Calculated properties

2H delafossite silver indium oxide, biaxially strained by -1% in the (0001) plane by DFT (LDA) -> calculated minimum direct energy gap 0.807 eV; vs experimental value: unstrained AgInO2 (3-layer polytype, R-3m): smallest direct gap = 3.0 eV (powder, diffuse reflectance)
ZnSiO3 in R32, -3% uniaxial strain along [0001] by HSE06@PBE -> calculated minimum direct energy gap 5.877 eV
AgTlS in Pnma, No. 62 by DFT-HSE06 -> calculated minimum direct energy gap 1.092 eV
YAlTaNbO8 in P2, +1% uniaxial strain along [010] by PBE0@PBE -> calculated minimum direct energy gap 6.219 eV
alpha-boron by DFT-HSE06 -> calculated minimum direct energy gap 2.504 eV; vs experimental value: B (amorphous): smallest direct gap = 1.38 eV (film, from spectral dependence of imaginary permittivity, optical constants)
CdSeMoO6, sheet, +0.5% biaxial strain in its plane by HSE06@PBE -> calculated minimum direct energy gap 5.079 eV
SiGe₂N₄ in P2₁/m, No. 11, (010)-plane biaxial strain: +3%, cell clamped out of plane by HSE06@PBE -> calculated minimum direct energy gap 3.599 eV
ScAlN₂ in P4/mmm, No. 123 by GW (G0W0 from PBE) -> calculated minimum direct energy gap 1.755 eV
yellow indium(III) iodide by PBE0 -> calculated minimum direct energy gap 3.638 eV
HCdOCl in P63mc, +1.2% uniaxial strain along [11-20] by DFT (LDA) -> calculated minimum direct energy gap 2.129 eV
GeSi₅C₆ in Cm, No. 8, cell parameters taken from PbSi₅C₆ by DFT-PBE -> calculated minimum direct energy gap 1.669 eV
MgZn2O3 in P3m1 by DFT-PBEsol -> calculated minimum direct energy gap 1.140 eV; vs experimental value: MgZn2O3 (alloy, P63mc): band gap = 3.99 eV (film, optical transmission)